| compound | space group | method | remark | result | expt. |
|---|---|---|---|---|---|
| RbBa2P5O15 | Pc | RPBE | - | lattice constant a 9.048 Å; cell length b 7.614 Å; c-axis length 14.461 Å; interaxial angle β 128.68 ° | - |
| CdCl2-type NiCl2 | R-3m | HSE06+D3 | D3 may have made this false; in its own antiferromagnetic order | magnetic moment 0.0 μB per atom | - |
| Tl2Hg3Te4 | C2/c | revTPSS | - | lattice constant a 12.696 Å; cell length b 7.432 Å; c-axis length 13.680 Å; interaxial angle β 117.49 ° | - |
| gold selenide AuSe | C2/m | MACE-MPA-0 (a learned potential that was trained on PBE), at its own relaxed structure and not DFT's | - | V/N 26 Å3/atom | volume 23.02 Å³/atom (diffraction) |
| 1T-ZrS2 | P-3m1 | DFT-PBEsol | the highest polar mode's | zone-center transverse-optic mode frequency ωTO 323 cm⁻¹ | - |
| monazite-type SrSeO4 | - | r2SCAN+D3 | - | V/N 14 Å3/atom | volume 14.52 Å³/atom (diffraction) |
| alpha-CuN3 | - | r2SCANh | - | V/N 13 Å3/atom | - |
| Er3Al5O12 | Ia-3d | optB88-vdW | - | lattice constant a 12.008 Å | a = 11.98 Å (garnet) |